Simulation summary

Calculations on ordered Sc0.75Al0.25N [P2_1/m] with GGA-PBEsol yield a formation energy of -1.8 eV/atom.
With GGA-PBE, we obtain for neutral interstitial sulfur (S_i) in Cd5S2SeTe2 [Cm] (relative to the pure elements, supercell of 30 atoms) (remark: doubtful: it includes the strain energy of another functional's geometry) a formation energy of 1.1 eV.
Calculations on a neutral missing fluorine atom (v_F) in RbBiF6 [R-3] (biaxial ε_∥ = +2% on (0001), 24 atoms/cell) with GGA-PBE yield a mean outward shift of the defect site's first shell of neighbours of 0.315 Å and a largest shift of a host atom of 0.629 Å.
Calculations on the (11-20) surface of MgZnO2 [P3m1] (9.9 Å film) with GGA-PBE yield a surface energy of 1.1 J/m2.
Calculations on a neutral Sn vacancy in Ti3Sn [Pm-3m] (32-atom cell, Sn-rich) with PET-OMat-S (machine-learned potential) yield a formation energy of 3.4 eV.
Calculations on Hg3B2O6 [R-3c] with PBE+D3(BJ) yield an electron effective mass of 1.48 m_e.
Calculations on RuNiGe2 [P2_1] with revPBE (remark: doubtful: it includes the strain energy of another functional's geometry) yield a formation energy of -0.2 eV/atom.
With GGA-PBEsol, we obtain for MgCdZn3S5(11-20) surface [R3m] (slab thickness = 5.8 Å) an electron affinity of 3.6 eV.
Calculations on NiAgIn3(11-20) surface [P3m1] (slab thickness = 4.6 Å) with LDA yield a density of states within about 0.2 eV of the Fermi level of 0.588 states/eV per atom.
In the lab, Na3BP2 (P21/c) shows a = 6.995, b = 9.279, c = 9.159 Å (X-ray diffraction, on the paper's own axes). Calculations on Na3BP2 [P2_1/c] with GGA-PBE yield a lattice constant a of 6.968 Å, a lattice constant b of 9.365 Å, a lattice constant c of 9.183 Å and a β of the conventional cell of 111.0 °.
Calculations on Rb2Cd8As3P3 [P2/m] with GGA-PBEsol (remark: doubtful) yield a density of states within about 0.4 eV of the Fermi level of 0.066 states/eV per atom.
Calculations on neutral nickel on the aluminum site (Ni_Al) (6-fold site) in delta-Al3Ni2 [P-3m1] (30-atom cell, Ni-rich growth conditions) with GGA-PBE (remark: doubtful) yield a formation energy of 0.6 eV.
Calculations on a neutral H interstitial in ZrTaCN [R3m] (28-atom cell, from the pure elements) with PET-MAD-S 1.6 (machine-learned potential) yield a formation energy of 1.3 eV.
As measured, BaNCSCl (P21/m) has a volume of 23.32 Å³/atom (diffraction). Calculations on BaNCSCl [P2_1/m] with PET-OMat-S (machine-learned potential) yield a volume of 24 Å³/atom.
Calculations on a sheet of alpha-PbO [P4/nmm] (3 layers) with LDA yield a cleavage energy of 0.3 J/m2.
With r²SCAN, we obtain for AgCu2Al3(100) surface [C2] (slab thickness = 6.8 Å) (remark: doubtful: it includes the strain energy of another functional's geometry) a surface energy of 0.6 J/m2.
As measured, In2O3 (Ia-3) has an ionisation energy of 8.15 eV. With r²SCAN+D4, we obtain for rhombohedral In2O3(0001) surface (slab thickness = 7.3 Å) an ionization potential of 6.7 eV.
When bulk Si3N4 (cubic spinel, Fd-3m) is measured, the band gap is 4.8 eV (powder, soft X-ray absorption and emission spectroscopy). Calculations on beta-Si3N4(0001) surface (slab thickness = 7.3 Å) with AM05 yield a calculated smallest direct gap of 1.837 eV.
Calculations on Hf2Ta3NbC6 [Pm] with r²SCAN yield a lattice constant a of 5.541 Å, a lattice constant b of 3.197 Å and a lattice constant c of 7.821 Å.
Calculations on neutral aluminum on the arsenic site (Al_As) (site 3 of 7) in Ga4Al3As7 [Cm] (relative to the pure elements, supercell of 42 atoms) with SevenNet-l3i5 (machine-learned potential) yield a formation energy of 2.4 eV.
Calculations on molybdenum-site tantalum (Ta_Mo) (site 2 of 2) in WMoTe2SSe [P1] (1 out of 4) with rev-vdW-DF2 yield a substitution energy of -0.1 eV.
With optB88-vdW, we obtain for Mo2C(001) surface [Pbcn] (slab thickness = 10.4 Å) (remark: doubtful: it includes the strain energy of another functional's geometry) a surface energy of 3.4 J/m2.
Calculations on SiSn [P63/mmc] with TPSS yield a calculated smallest direct gap of 0.377 eV.
With SevenNet-0 (machine-learned potential), we obtain for NaLiAl2O4(010) surface [C2/m] (slab thickness = 4.3 Å) a surface energy of 1.7 J/m2.
With rigid-ion Morse (force field), we obtain for ordered Sn0.5Ge0.5O2 [Pmmm] a shear modulus (Hill average) of 130.2 GPa, a Young's modulus (Hill average) of 331.7 GPa, a Poisson's ratio (Hill average) of 0.274, a longitudinal speed of sound in a polycrystal of 7.950 km/s, a transverse speed of sound in a polycrystal of 4.438 km/s and an elastic Debye temperature of 667.8 K.
With GGA-PBE, we obtain for ordered Ta0.5Nb0.5N [P-3m1] a lattice constant a of 2.929 Å, a lattice constant c of 5.883 Å, a density of 11.47 g/cm³, a mean distance to the nearest neighbour of 2.232 Å and a shortest distance between two atoms of 2.222 Å.
Calculations on the (10-10) surface of wurtzite CdTe [P63mc] (15.9 Å film) with PBE+D3(BJ) (remark: doubtful: it includes the strain energy of another functional's geometry) yield a surface energy of 0.3 J/m2.
Calculations on potassium-site calcium (Ca_K) in K2NiO2 [I4/mmm] (biaxial ε_∥ = -1% on (001), doping level 1/10) with GGA-PBEsol yield a net spin moment of the cell of 9 μB and a largest spin moment on one atom of 1.134 μB.
Calculations on ordered Pt3Si0.5Ge1.5 [C2/m] with MACE-MPA-0 (machine-learned potential) yield a formation energy of -0.5 eV/atom.
Calculations on a sheet of alpha-MgCl2 [R-3m] (1 layer) with GLLB-SC yield a hole mass (harmonic mean over directions) of 1.062 m_e.
Calculations on a neutral missing hafnium atom (v_Hf) in ordered Hf0.5Zr0.5O2 [P2_1/m] (relative to the pure elements, supercell of 24 atoms) with GGA-PBEsol (remark: doubtful) yield a formation energy of 17.2 eV.
Calculations on a (110) film of ZnCdO2 (about 9 Å thick ({100} on the underlying cubic axes), with Ca for the outermost Cd) with GGA-PBE yield an electron affinity of 3.6 eV.